Simulation summary

[LAK] Si4Ge3 (space group C2/m) (remark: doubtful: it includes the strain energy of another functional's geometry): formation energy = 0.62 eV per atom
[AM05] TaN (space group P-6m2), on the lattice of MoN: density of states within about 0.2 eV of the Fermi level = 0.034 states/eV per atom
[DFT-PBEsol] GaP, +4.5% shear strain between [110] and [001]: lowest optical phonon at the zone centre (negative if imaginary) = 348.4 cm⁻¹
[PBE+D3(BJ)] MoNbS2Se2 (space group P-6m2), -1.5% biaxial strain in the (0001) plane: strain normal to the (0001) plane = 0.524 %
[DFT-PBEsol] SnMg2GeN4 (space group Pc), +2% uniaxial strain along [001], other dimensions held: electron effective mass = 0.19 electron masses
[DFT-PBE] ScAsSe2Te, isolated sheet: computed smallest direct gap = 1.265 eV
[DFT (LDA)] AlBP2 (space group C2/m), +2% uniaxial strain along [010]: density of states within about 0.4 eV of the Fermi level = 0.084 states/eV per atom
[DFT-PBEsol] delta-WN (space group P-6m2), -2.25% biaxial strain in the (0001) plane: volume = 9.8 Å³ per atom; vs measured: unstrained WN (P-6m2): volume = 10.23 Å³/atom (diffraction)